DFT results

In2TeS in R-3m was studied in DFT (PBE) (remark: doubtful: it includes the strain energy of another functional's geometry), where its formation energy equals -0.33 eV/atom.

calcite-type indium(III) borate in R-3c was studied in HSEsol, where its computed smallest direct gap equals 4.705 eV.

Within PET-OMAD-S+D3(BJ) (machine-learned potential), CuLiO2 in C2/m (remark: without LO-TO splitting) is found to have a highest zone-center phonon frequency of 649 cm-1.

NbTaAl2S8 in C2 was studied in RPBE, where its mean electron effective mass equals 0.77 m_e.

ZrSnO3 in Pm-3m (at 5 GPa) was studied in HSE06 hybrid DFT, where its computed band gap equals 2.63 eV.

Within DFT (PBE), Cu5Co3Ru2 in P-6m2 is found to have a net magnetic moment of 0.38 μB/atom.

tantalum digermanide in I4/mmm (+1% uniaxial deformation along [100]) was studied in rev-vdW-DF2, where its density of states within about 0.2 eV of the Fermi level equals 0.291 states/eV per atom, its mean Fermi velocity equals 7.713 10⁵ m/s, its energy relative to the unstrained cell equals 0.967 meV/atom and its uniaxial stress, positive in tension equals 1.753 GPa.

Within MACE-MPA-0 (machine-learned potential), ZnSnTe2 in R-3m is found to have an elastic constant C44 of 20.00 GPa, a Poisson's ratio (Hill average) of 0.343, a longitudinal speed of sound in a polycrystal of 3.205 km/s, a transverse speed of sound in a polycrystal of 1.566 km/s and an elastic Debye temperature of 172.5 K.

Within DFT (PBEsol), SrFe2TiO6 in R32 (on the lattice of SrAl2TiO6) is found to have a density of states within about 0.2 eV of the Fermi level of 0.441 states/eV per atom, a spin polarisation near the Fermi level of -70.06 % and a largest spin moment on one atom of 2.515 μB.

VTiW2S8 in Pmm2 was studied in rSCAN, where its density of states within about 0.4 eV of the Fermi level equals 0.428 states/eV per atom.

Within r2SCAN meta-GGA, zirconium(IV) silicate in F-43m ((110)-plane biaxial strain: -0.5%) is found to have a volume of 23.2 Å³/atom. Experiment gives unstrained ZrSiO4 (I41/amd) a volume of 10.94 Å³/atom (diffraction).

Within PW91, Li4SrCTe in R3m (at 3 GPa) (remark: doubtful: the gap is so narrow that the bands may be crossed or inverted) is found to have a computed smallest direct gap of 0.577 eV.

GaIn2SbAs2 in P3m1 was studied in DFT (PBE), where its volume equals 29.8 Å³/atom.

bismuth iron oxide in R3c ((10-10)-plane biaxial strain: +1%) was studied in DFT-LDA, where its computed band gap equals 0.00 eV.

Within r2SCAN meta-GGA, WMnSrBaO6 in F-43m (at 16 GPa) is found to have a net magnetic moment of 0.10 μB/atom.

Within DFT (PBE), hafnium germanate in Pc is found to have a density of 8.149 g/cm³, a mean distance to the nearest neighbour of 1.886 Å, a lattice constant a of 4.881 Å, a lattice constant b of 4.949 Å, a lattice constant c of 5.350 Å and a β of the conventional cell of 96.45 °.